First-principles data

1. Hf2ZrNi4Ge2Si2 [Immm]: r²SCAN+rVV10 E_form -0.86 eV per atom
2. Co2Cu [P2/m]: DFT-PBEsol E_form 0.14 eV per atom
3. Pb2SiC [R3m]: DFT-r2SCAN DOS near EF (about ±0.2 eV) 0.282 states/eV per atom
4. MnFeHfGa2 [I-4m2]: DFT-PBEsol density 9.676 g/cm^3, ⟨dNN⟩ 2.484 Å, cell length a 3.664 Å, cell length c 10.96 Å, mean distance between the gallium site and the 5 closest atoms 2.396 Å
5. HfAgSiAs [P4/nmm]: SOGGA atomic volume 16.9 Å^3/atom
6. Zr3Ir2Cu [Cmmm], uniaxial strain ε = -3% along [001]: DFT-r2SCAN (remark: doubtful) total energy per atom referenced to zero strain 7.535 meV/atom
7. PtSSe [P63mc]: r²SCAN+rVV10 density 8.229 g/cm^3, ⟨dNN⟩ 2.442 Å, cell length a 3.627 Å, cell length c 10.85 Å, mean distance between the platinum site and the 6 closest atoms 2.453 Å
8. ScVB2O6 [R-3]: DFT-r2SCAN CBM effective mass 5.20 mₑ
9. ScF3 [P63/mmc], lattice fixed to that of YF3: SCAN (remark: doubtful) CBM effective mass 4.60 mₑ
10. Ti2AuNiCu2In2 [P-4m2]: DFT-HSE06 E_form -0.27 eV per atom
11. ScTiPd6 [P4/mmm]: PET-OMat-S (machine-learned potential) atomic volume 15.6 Å^3/atom
12. MnSe2 [P-3m1], ↑↑↓: rev-vdW-DF2 calculated bandgap 0.00 eV
13. CrFe2Ni9 [P4/mmm]: MACE-MPA-0 (machine-learned potential) (remark: without LO-TO splitting) ω_max(Γ) 264 1/cm
14. FeNi8Au2 [C2/m], lattice fixed to that of FeNi8Cu2: DFT-PBEsol magnetization M 0.63 Bohr magnetons per atom
15. SnTa2TiO8 [P2/m], pressure: 7.5 GPa: MS-PBEl DOS near EF (about ±0.4 eV) 0.265 states/eV per atom, spin polarisation in the vicinity of the Fermi level 43.85 %, maximum spin magnetic moment on a single atom 0.736 μB
16. ordered Ga0.5Al0.5N [Cm]: DFT-PBEsol calculated bandgap 2.91 eV
17. alpha-Zn3P2 [P42/nmc], uniaxial strain ε = +1.2% along [001]: DFT-r2SCAN cell length a 8.005 Å, cell length c 11.45 Å, density 4.672 g/cm^3, ⟨dNN⟩ 2.343 Å, shortest P nearest-neighbour distance 2.314 Å, longest P–X distance (X = first-shell neighbor) 2.599 Å [experimental value: unstrained Zn3P2 (Zn3P2 type, P42/nmc): a = 8.11, c = 11.47 Å; unstrained Zn3P2 (tetragonal, P42/nmc): density = 4.54 g/cm³ (calculated from unit cell)]
18. Sr6In2O [Fm-3m]: r²SCAN+rVV10 E_form -0.92 eV per atom
19. Lu2C2N4O [C2/c]: DFT-r2SCAN E_form -1.46 eV per atom
20. antiperovskite Ti3InN, -2.4% equibiaxial strain in (111): DFT-PBEsol total energy per atom referenced to zero strain 11.38 meV/atom, half-trace of the in-plane stress tensor (compression negative) -5.536 GPa
21. La4PS7 [P-4m2]: DFT-r2SCAN atomic volume 22.7 Å^3/atom
22. brannerite-type ZnV2O6 [C2/m], -2% uniaxial strain along [001]: DFT-HSE06 calculated Eg^dir 3.609 eV, directionally averaged hole effective mass (harmonic mean) 1.205 mₑ [experimental value: unstrained ZnV2O6 (C2/m): smallest direct gap = 2.6 eV (powder, diffuse reflectance)]
23. GeCO4 [I-4]: DFT-r2SCAN calculated Eg^dir 5.909 eV
24. HfZrI4Cl2 [C2], (001) biaxial strain, ε∥ = +2%, ε⊥ = 0: HSE06+D3(BJ) calculated bandgap 0.59 eV
25. CoC4N2H4Cl2 [Cmmm]: rev-vdW-DF2 magnetization M 0.08 Bohr magnetons per atom
26. In2RuAlO6 [R-3]: MACE-MPA-0 (machine-learned potential) E_form -1.74 eV per atom
27. NaAcPb2S4 [F222]: DFT-PBEsol atomic volume 25.9 Å^3/atom
28. C32H30O8S2 [P-1]: HISS calculated bandgap 1.29 eV
29. β-MoSi2 [P6222], -0.8% equibiaxial strain in (10-10): DFT-r2SCAN atomic volume 13.2 Å^3/atom [experimental value: unstrained MoSi2 (I4/mmm): volume = 13.42 Å³/atom (diffraction)]
30. ilmenite AgSbO3: DFT-PBEsol atomic volume 13.6 Å^3/atom [experimental value: AgSbO3 (Fd-3m): volume = 13.44 Å³/atom (298 K, diffraction)]
31. BaSrCo4P8 [P4/mmm]: optB86b-vdW DOS near EF (about ±0.4 eV) 0.588 states/eV per atom
32. Sn3SeTe2 [P-3m1], uniaxial strain ε = +1% along [0001]: WC atomic volume 29.4 Å^3/atom